{"compound": "Ga₂RaSiSe₆", "space_group": "#1", "method": "M06-SX", "theoretical maximum gap around the Fermi energy [eV]": 3.570, "theoretical E_LUMO − E_HOMO [eV]": 3.570}
{"compound": "cadmium telluride (CdTe)", "system": "Sr replacing Cd (Sr_Cd), sublattice concentration 1/16", "method": "DFT (PBEsol)", "theoretical maximum gap around the Fermi energy [eV]": 0.739, "theoretical E_LUMO − E_HOMO [eV]": 0.739, "expt.": "undoped CdTe (sphalerite, F-43m): band gap 1.5 eV (at Γ)"}
{"compound": "RuOsTiSi", "space_group": "#216", "system": "B replacing Si (B_Si), sublattice concentration 1/8", "method": "HSE06 hybrid DFT", "theoretical maximum gap around the Fermi energy [eV]": 0.568, "theoretical E_LUMO − E_HOMO [eV]": 0.000}
{"compound": "TiSiC2", "space_group": "R3m", "method": "revTPSS", "theoretical maximum gap around the Fermi energy [eV]": 0.972, "theoretical E_LUMO − E_HOMO [eV]": 0.972}
{"compound": "rock-salt MgSe", "space_group": "Fm-3m", "system": "P substituting for Mg, 1 in 16", "method": "r2SCAN+SOC", "theoretical maximum gap around the Fermi energy [eV]": 1.070, "theoretical E_LUMO − E_HOMO [eV]": 0.998, "expt.": "undoped MgSe (zinc blende, F-43m): band gap 4.05 eV (300 K)"}
{"compound": "AlIn₂Sc₄N₇", "space_group": "#12", "system": "neutral antisite Sc on the In sublattice (Sc_In), 42-atom host supercell", "method": "DSH", "theoretical maximum gap around the Fermi energy [eV]": 2.352, "theoretical E_LUMO − E_HOMO [eV]": 2.352}
{"compound": "Ge7Si3", "space_group": "I-4m2", "system": "neutral Si vacancy (site 1 of 2), 50-atom cell", "method": "PBE0", "remark": "doubtful", "theoretical maximum gap around the Fermi energy [eV]": 0.307, "total magnetic moment per cell [Bohr magnetons]": 2, "maximum local spin moment [Bohr magnetons]": 0.135}
{"compound": "Se2S", "space_group": "P21", "system": "neutral Se vacancy (site 2 of 2), 48-atom cell", "method": "B3PW91", "theoretical maximum gap around the Fermi energy [eV]": 1.754, "theoretical E_LUMO − E_HOMO [eV]": 1.754}
{"compound": "ordered Sn₀.₂₅Ge₀.₇₅Se₂", "space_group": "#5", "system": "Si replacing Ge (Si_Ge) (site 2 of 2), x_Si = 16.7%", "method": "HSE06 hybrid DFT", "theoretical maximum gap around the Fermi energy [eV]": 2.572, "theoretical E_LUMO − E_HOMO [eV]": 2.572}
{"compound": "orthorhombic copper germanate", "system": "Ag replacing Ge (Ag_Ge), sublattice concentration 1/8", "method": "HSE06+D3(BJ)", "remark": "not the ground state", "theoretical maximum gap around the Fermi energy [eV]": 1.029, "theoretical E_LUMO − E_HOMO [eV]": 1.029, "total magnetic moment per cell [Bohr magnetons]": 5, "maximum local spin moment [Bohr magnetons]": 0.761, "expt.": "undoped CuGeO3 (Pmma): optical gap 3.5 eV (roughly, at an unstated temperature, from the absorption edge)"}
{"compound": "InFeB2O6", "space_group": "R-3", "method": "HSEsol", "remark": "not the ground state", "theoretical maximum gap around the Fermi energy [eV]": 3.564, "theoretical E_LUMO − E_HOMO [eV]": 3.564, "maximum local spin moment [Bohr magnetons]": 4.276}
{"compound": "ScCuHfS4", "space_group": "Imma", "system": "P substituting for S (next to 1 Cu, 1 Hf and 2 Sc), 1 in 16", "method": "HSE06 hybrid DFT", "theoretical maximum gap around the Fermi energy [eV]": 0.592, "theoretical E_LUMO − E_HOMO [eV]": 0.000}
{"compound": "AgAlS2", "space_group": "P3m1", "system": "Sb substituting for Al, 1 in 9", "method": "HSE06 hybrid DFT", "theoretical maximum gap around the Fermi energy [eV]": 1.820, "theoretical E_LUMO − E_HOMO [eV]": 1.820, "expt.": "undoped AgAlS2 (I-42d): band gap 3.13 eV (single crystal, room-temperature gap)"}
{"compound": "fergusonite LaNbO4", "space_group": "C2/c", "system": "Sc substituting for La, 12.5% Sc", "method": "HISS+SOC", "theoretical maximum gap around the Fermi energy [eV]": 6.013, "theoretical E_LUMO − E_HOMO [eV]": 6.013, "expt.": "undoped LaNbO4 (monoclinic fergusonite, C2/c): band gap 4.35 eV (powder, UV-vis diffuse reflectance)"}
{"compound": "In2SiO5", "space_group": "P-1", "method": "r2SCAN+rVV10", "theoretical maximum gap around the Fermi energy [eV]": 3.056, "theoretical E_LUMO − E_HOMO [eV]": 3.056}
{"compound": "spinel zinc gallate", "system": "C replacing Zn (C_Zn), sublattice concentration 1/4", "method": "HSE06 hybrid DFT", "theoretical maximum gap around the Fermi energy [eV]": 2.425, "theoretical E_LUMO − E_HOMO [eV]": 1.577}
{"compound": "AgNCO", "space_group": "P21/m", "method": "GW (G₀W₀@r2SCAN)", "theoretical maximum gap around the Fermi energy [eV]": 3.862, "theoretical E_LUMO − E_HOMO [eV]": 3.862}
{"compound": "cesium sodium yttrium chloride (Cs₂NaYCl₆)", "space_group": "#225", "system": "Se replacing Cl (Se_Cl), sublattice concentration 1/24", "method": "HISS", "remark": "doubtful: the run may have ended in a false, metastable or unconverged electronic or spin state", "theoretical maximum gap around the Fermi energy [eV]": 4.510, "theoretical E_LUMO − E_HOMO [eV]": 0.000}
{"compound": "MgPb3Sn2Te6", "space_group": "P-1", "method": "r2SCANh", "theoretical maximum gap around the Fermi energy [eV]": 1.142, "theoretical E_LUMO − E_HOMO [eV]": 1.142}
{"compound": "ZnSc₂O₄ spinel", "system": "S replacing O (S_O), x_S = 12.5%", "method": "LDA (VWN)", "theoretical maximum gap around the Fermi energy [eV]": 1.880, "theoretical E_LUMO − E_HOMO [eV]": 1.880}
{"compound": "2H-silicon carbide", "space_group": "#186", "system": "Au replacing Si (Au_Si), x_Au = 6.25%", "method": "HSE06 hybrid DFT", "theoretical maximum gap around the Fermi energy [eV]": 1.513, "theoretical E_LUMO − E_HOMO [eV]": 0.827, "total magnetic moment per cell [Bohr magnetons]": 3, "maximum local spin moment [Bohr magnetons]": 0.587, "expt.": "undoped SiC (2H, P63mc): band gap 3.33 eV (indirect, exciton gap)"}
{"compound": "Ga5As4Sb", "space_group": "I-4m2", "system": "neutral Sb-on-Ga antisite (site 2 of 3), 30-atom cell", "method": "DD-r2SCANH+SOC", "theoretical maximum gap around the Fermi energy [eV]": 0.236, "theoretical E_LUMO − E_HOMO [eV]": 0.236}
{"compound": "Sc3BPb", "space_group": "R-3m", "method": "CAM-B3LYP", "theoretical maximum gap around the Fermi energy [eV]": 1.256, "theoretical E_LUMO − E_HOMO [eV]": 1.256}
{"compound": "Ge4SSe3", "space_group": "P21", "system": "Ga substituting for Ge (site 4 of 4), 1 in 16", "method": "HSE06 hybrid DFT", "remark": "doubtful: the k-mesh, or the interpolation on it, may be too coarse", "theoretical maximum gap around the Fermi energy [eV]": 0.935, "expt.": "GeS0.25Se0.75 (alloy, Pnma): band gap 1.27 eV (nanostructure, diffuse reflectance)"}